Simulation summary

crystal & space group & case & experimental value & method & remark & result \\
\hline
NaSbSe$_3$ & C2/m & - & - & AM05 & - & theoretical E$_g$ (direct) 1.046 eV \\
TaNi$_2$As$_2$ & P$\bar{3}$m1 & with the lattice vectors of HfNi$_2$As$_2$ & - & r2SCAN & - & ρλ along the c-axis 11.62 10⁻¹⁶ Ω m² \\
AgCu$_6$Si & P$\bar{6}$m2 & - & - & PET-MAD-S 1.6 (machine-learned potential) & - & elastic tensor component C$_{44}$ 41.65 GPa; ν$_H$ 0.340; polycrystalline longitudinal sound velocity 4.766 km/s; transverse sound velocity v$_t$ of the polycrystalline aggregate 2.349 km/s; Debye temperature from elastic constants 339.9 K \\
Ag$_2$RbPS$_4$ & I$\bar{4}$2m & - & - & r2SCAN+SOC & - & volume per atom 23 Å^3/atom \\
In$_6$GaAs$_3$Sb$_4$ & Cm & - & - & r2SCAN & - & frequency of the lowest Γ-point optical mode (negative values denote imaginary frequencies) 35.79 cm⁻¹ \\
MgHg$_4$STe$_4$ & I$\bar{4}$m2 & at 6 GPa & - & rev-vdW-DF2 & - & theoretical band gap 0.0 eV \\
CrPd$_3$ & Pm$\bar{3}$m & with the lattice vectors of CrRh$_3$ & - & r2SCAN & without LO-TO splitting & highest Γ-point phonon frequency 264 cm⁻¹ \\
TiNi$_3$Al$_2$ & P4/mmm & - & - & PBEsol+DMFT & - & largest paramagnetic-state d-shell local moment at long times 0.243 μ_B; largest equal-time local magnetic moment of any d shell 1.622 μ_B; quasiparticle mass enhancement 1.263 \\
SmRh$_3$B & Pm$\bar{3}$m & - & volume 14.76 Å³/atom (diffraction) & PET-OMat-S (machine-learned potential) & - & volume per atom 15 Å^3/atom \\
HfZn3 & Pm-3m & - & - & r2SCAN & - & density of states within about 0.2 eV of the Fermi energy 0.585 states/eV per atom; ⟨v$_F$⟩ 5.033 10⁵ m/s \\
Ga$_2$AlPAs$_2$ & I$\bar{4}$m2 & - & - & PBEsol & - & frequency of the lowest Γ-point optical mode (negative values denote imaginary frequencies) 79.28 cm⁻¹ \\
NaLiMgTe$_2$ & P3m1 & - & - & vdW-DF2 & - & volume per atom 30 Å^3/atom \\